| Crystal | Space group | Case | Theory | Volume per atom [Å³ per atom] | experiment |
|---|---|---|---|---|---|
| orthorhombic Hf3Pt2Si3 | Cmcm | - | SevenNet-0 (machine-learned potential) | 16.9 | - |
| body-centered cubic elemental tantalum | - | - | GGA-PBEsol | 17.7 | volume = 18.01 Å³/atom (diffraction) |
| ZrI4 | P2/c | +1.2% uniaxial strain along [100] | PBE+D3(BJ) | 40.0 | - |
| R8 germanium | - | - | GGA-PBE | 21.6 | Ge (Fd-3m): volume = 22.64 Å³/atom (298 K, diffraction) |
| ceria (cerium(IV) oxide) | Fm-3m | +1% (111) biaxial strain | LAK | 13.9 | unstrained CeO2 (Fm-3m): volume = 13.20 Å³/atom (diffraction) |
| hexagonal LaNi4Cu | P-6m2 | - | MACE-MPA-0 (machine-learned potential) | 14.7 | - |
| PbFe2ZrO6 | R3 | +1% uniaxial strain along [0001] | SevenNet-0 (machine-learned potential) | 12.6 | - |
| EuCo2Si2 | I4/mmm | -3% biaxial strain in the (001) plane | GGA-PBE | 14.9 | - |
| trigonal Al4TeSeS2 | P3m1 | - | PBE+D3(BJ) | 24.2 | - |
| KNaTa2S6 | P4/mmm | - | SevenNet-l3i5 (machine-learned potential) | 22.7 | - |
| orthorhombic LiInOTe | Pmm2 | - | GGA-PBE | 22.1 | - |
| SnSi4Ge5 | Cm | +0.75% uniaxial strain along [010] | GGA-PBEsol | 22.6 | - |
| trigonal Ga3SbAs2 | P3m1 | - | r²SCAN+D3(BJ) | 24.4 | - |
| WPt3Si4 | Pm | - | PET-OMAD-S (machine-learned potential) | 14.8 | - |
| orthorhombic AgV6O15F | Amm2 | - | PBE+U | 11.6 | - |
| In2Al2PAs3 | Cm | -1.6% uniaxial strain along [010] | PET-OMAD-S (machine-learned potential) | 24.5 | - |
| orthorhombic SnSiGe2 | Pmm2 | at 4 gigapascals | GGA-PBE | 24.3 | - |
| YNbO4 | P-4m2 | - | r²SCAN+D3(BJ)-ATM | 11.4 | YNbO4 (C2/c): volume = 12.36 Å³/atom (diffraction) |
| Ca2Si | Fm-3m | - | GGA-PBEsol | 29.9 | - |
| InGa3AlP5 | R3m | +1.5% biaxial strain in the (0001) plane | GGA-PBEsol | 21.7 | - |
| pyrochlore bismuth tin oxide | - | at 3 gigapascals | GGA-PBEsol | 13.4 | - |
| tetragonal BaCaTi2O6 | P4/mmm | - | GGA-PBE | 12.4 | - |
| orthorhombic In3AuP4 | Pmmm | - | PET-MAD-S 1.6 (machine-learned potential) | 20.8 | - |
| Pd | Fm-3m | -0.5% uniaxial strain along [111] | r²SCAN | 15.0 | unstrained Pd (Fm-3m): volume = 14.75 Å³/atom (diffraction) |